Calculated properties

Sb2S3 [No. 167]
functional: HSE06+BSE
median optical excitation energy: 4.000 eV

Na2BrI [No. 166]
functional: hybrid DFT (HSE06)
ΔH_f: -1.6 eV per atom

Fe2Ca6O [No. 225]
functional: PET-OMat-S (machine-learned potential)
longitudinal wave velocity of the polycrystalline aggregate: 4.441 km/s
polycrystalline transverse sound velocity: 2.708 km/s
Debye temperature from elastic constants: 292.4 K

Zn2Mg2CsAs3 [No. 47]
functional: DFT (r2SCAN)
average electron effective mass: 0.17 m_0

L10 IrNb, +1% uniaxial strain along [001]
functional: MN12-L
density of states within about 0.2 eV of the Fermi energy: 0.792 states/eV per atom
average band velocity magnitude at E_F: 6.489 10⁵ m/s

Mg3HgSe3Te [No. 156]
functional: PET-OMat-S (machine-learned potential)
mean atomic volume: 29 Å³ per atom

La3AsS3 [No. 11], +0.8% uniaxial strain along [001]
functional: DFT-PBEsol
calculated VBM–CBM gap: 0.2 eV

N [P63/mmc]
functional: HSE06+D3
remark: doubtful: two programs disagree under rev-vdW-DF2
c: 7.427 Å
measured: a = 4.03, c = 6.59 Å (hexagonal, 39 K)

Al4PtNiCo10 [No. 44], -1.5% uniaxial strain along [100]
functional: EAM (force field)
mean atomic volume: 12 Å³ per atom

SO2 [No. 225]
functional: HSE06+D3(BJ)
calculated minimum direct band gap: 1.636 eV

Ti5In11 [P4mm]
functional: DFT-PBEsol
mean atomic volume: 20 Å³ per atom

La3Sb2Te [No. 164]
functional: MACE-MPA-0 (machine-learned potential)
lowest optical phonon frequency at Γ (imaginary shown as negative): 66.29 1/cm

Sr4PBr5 [No. 12]
functional: BLYP
average electron effective mass: 0.57 m_0

TiIrCuAl5 [P3m1], +2% biaxial strain in the (0001) plane
functional: DFT (r2SCAN)
lattice strain perpendicular to the (0001) planes: -2.180 %

HfCdGa2 [P4/mmm], on the lattice of HfZnGa2
functional: MACE-MPA-0 (machine-learned potential)
G_H: 81.88 GPa
Young's modulus (Voigt–Reuss–Hill average): 215.2 GPa
C11: 277.5 GPa
C12: 166.3 GPa
C13: 145.7 GPa
C33: 270.3 GPa

MgCaSrH6 [No. 156]
functional: hybrid DFT (HSE06)
calculated minimum direct band gap: 4.163 eV
G_H: 38.88 GPa
Young's modulus (Voigt–Reuss–Hill average): 92.29 GPa
C11: 101.3 GPa
C12: 16.96 GPa
C13: 27.59 GPa

IrNiCo2Hf4 [No. 25]
functional: DFT (r2SCAN)
mean atomic volume: 16 Å³ per atom

Na2TeF6 [P-31c]
functional: DFT (r2SCAN)
onset of the high-absorption region (α ≥ 10/μm): 4.295 eV
reflectance R at λ = 589 nm: 5.965 %
refractive index at 589 nm: 1.646
k at 589 nm: 0.000
refractive index at 193 nm: 1.136
k at 193 nm: 0.002

Fe3Ni5 [R-3m]
functional: DFT-PBEsol
bulk modulus K: 211 GPa

Pb3SSe2 [P-3m1], -0.75% biaxial strain in the (0001) plane
functional: PET-MAD-S 1.6 (machine-learned potential)
mean atomic volume: 28 Å³ per atom

Ga5N2PAs2 [No. 44]
functional: SCAN+rVV10
density of states within about 0.2 eV of the Fermi energy: 0.012 states/eV per atom

Cu2GeSe3 [No. 9], +3.6% shear strain between [100] and [010]
functional: hybrid DFT (HSE06)
calculated minimum direct band gap: 0.497 eV
measured: unstrained Cu2GeSe3 (Cc): band gap 0.81 eV (300 K, optical absorption edge)

BiF3 [No. 194]
functional: DFT (r2SCAN)
directionally averaged hole effective mass (harmonic mean): 1.667 m_0
median optical excitation energy: 8.250 eV

CuMn4Hf5 [No. 123]
functional: SOGGA
net spin moment: 0.0 μB per atom

hexagonal TiB2, +2.4% uniaxial strain along [11-20]
functional: v2-sregTM
calculated VBM–CBM gap: 0.0 eV
measured: unstrained TiB2 (P6/mmm): band gap 0 eV (a metal, no gap)

Cd3ZnS2Se2 [R-3m]
functional: DFT-PBEsol
remark: doubtful
density of states within about 0.2 eV of the Fermi energy: 0.226 states/eV per atom

Pb5Mg2S5Se2 [No. 8], -3% uniaxial strain along [010], other dimensions held
functional: GW (G0W0@PBEsol)
calculated minimum direct band gap: 0.980 eV

MoNiMn2O6 [No. 146], at 2 GPa
functional: DFT (r2SCAN)
remark: doubtful
length of lattice vector a: 5.029 Å
c: 14.00 Å
mass per unit volume: 5.859 g cm⁻³
nearest-neighbor distance averaged over all atoms: 1.957 Å
distance from oxygen to the closest atom in its first coordination shell: 1.906 Å
distance from oxygen to the furthest atom in its first coordination sphere: 2.179 Å

Cu3Ta2 [No. 139]
functional: EAM (force field)
mean atomic volume: 14 Å³ per atom

CTe2 [No. 136]
functional: r2SCAN+D3(BJ)
remark: doubtful: two programs disagree under rVV10
directionally averaged hole effective mass (harmonic mean): 0.813 m_0

W2GeSn3 [No. 8]
functional: DFT-PBEsol
mean atomic volume: 18 Å³ per atom

Pt3V2 [No. 63]
functional: WC
density of states within about 0.2 eV of the Fermi energy: 1.014 states/eV per atom